DFT results

Q: What does B3LYP give for SrPbSn2O6 (space group Pmm2, #25) (at the lattice parameters of BaPbSn2O6)?
A: The computed energy band gap is 2.54 eV.

Q: What does PBEsol give for Nb4WSi (space group P4/mcc) (on the lattice of Nb4FeSi)?
A: The computed energy band gap is 0.00 eV.

Q: What does MS2 give for AgAl4 (space group I4/mmm, #139) (at the lattice parameters of CuAl4)?
A: The computed energy band gap is 0.00 eV.

Q: What does PBE give for lithium tetrafluoroborate (space group Cmcm, #63)?
A: The computed energy band gap is 8.35 eV.

Q: What does PBE give for alumina (space group R3m, #160) ((0001) in-plane biaxial strain of -3%)?
A: The computed energy band gap is 4.55 eV.
As measured, unstrained Al2O3 (phase not stated) has a band gap of 8.8 eV (direct).

Q: What does HSE06@PBE give for B3NP2 (space group P3m1, #156) (ε_[11-20] = +0.75%, uniaxial)?
A: The computed energy band gap is 1.28 eV.

Task: estimate the PBE+SOC result for Sn4S5Te3 (space group Cm).
Answer: computed energy band gap 0.00 eV

Q: What does vdW-DF2 give for β-GaAlO3 ((001) in-plane biaxial strain of -1%)?
A: The computed energy band gap is 3.60 eV.
As measured, GaAlO3 (alloy, R-3c) has a band gap of 6.45 eV (film, XPS energy-loss onset).